Computed values

| compound | space group | system | theory | remark | result | expt. |
|---|---|---|---|---|---|---|
| θ-aluminum(III) oxide | C2/m | -4.5% biaxial strain parallel to (001) | SevenNet-l3i5 (machine-learned potential) | - | average volume per atom 9.1 Å³ per atom | unstrained Al2O3 (C2/m): volume = 9.37 Å³/atom (diffraction) |
| cubic ZnHfF6 | Fm-3m | - | DFT-LDA | - | computed electronic band gap 6.44 eV | - |
| PtPdGeSi | Pmn21 | +2% uniaxial strain along [001] | GGA-PBEsol | - | N(E) within ~0.2 eV of EF 0.258 states/eV per atom | - |
| MoTaSi2 | R-3m | - | GGA-PBEsol | - | average volume per atom 16.0 Å³ per atom | - |
| GaAlAsP | I212121 | - | GGA-PBEsol | - | enthalpy of formation -0.43 eV atom⁻¹ | - |
| ZrFe6Ge6 | P6/mmm | spins ferromagnetic | r²SCAN | - | N(E) within ~0.4 eV of EF 0.472 states/eV per atom; spin polarisation near the Fermi level -20.19 %; maximum site-projected spin moment 2.520 μ_B | ZrFe6Ge6 (P6/mmm): ordered moment = 1.96 μB (for Fe, 2 K, powder neutron diffraction) |
| trigonal In3GaSe3S | P3m1 | -1.5% biaxial strain parallel to (0001) | PBE+D3(BJ) | - | average volume per atom 26.7 Å³ per atom | - |
| trigonal GaAl2BP4 | P3m1 | - | SevenNet-0 (machine-learned potential) | - | average volume per atom 18.3 Å³ per atom | - |
| hexagonal AcN (actinium mononitride) | P63mc | - | PBEsol+SOC | - | N(E) within ~0.2 eV of EF 0.082 states/eV per atom | - |
| rhombohedral Cr2Se3 (chromium sesquiselenide) | R-3 | +1.5% axial strain in the [0001] direction | HSE | - | magnetic moment per atom 0.00 Bohr magnetons per atom | - |
| HfNbTi2O8 | Cm | +0.75% biaxial strain in the (001) plane | SevenNet-l3i5 (machine-learned potential) | - | energy relative to the unstrained structure 1.270 meV/atom; mean in-plane normal stress in the tension-positive convention 1.997 GPa | - |
| Fe6PtNi | P4/mmm | - | EAM (force field) | doubtful: it relaxed to a cell whose proportions differ from the given one's by over 8% | average volume per atom 11.5 Å³ per atom | - |
| monoclinic TiSi3O8 | C2/m | - | GGA-PBEsol | - | lattice constant a 8.551 angstrom; length of lattice vector b 5.530 angstrom; length of lattice vector c 4.299 angstrom; ρ 4.250 g/cc; mean nearest-neighbor separation 1.790 angstrom; conventional-cell β 90.79 degrees | - |
| tetragonal ZrSnS4 | P-4m2 | - | GGA-PBEsol | - | average volume per atom 21.0 Å³ per atom | - |
| hexagonal Li2InSi | P63/mmc | at a pressure of 2 GPa | GGA-PBEsol | - | N(E) within ~0.2 eV of EF 0.475 states/eV per atom | - |
| monoclinic NbV3O8 | P2/m | - | PET-OMat-S (machine-learned potential) | - | average volume per atom 11.0 Å³ per atom | - |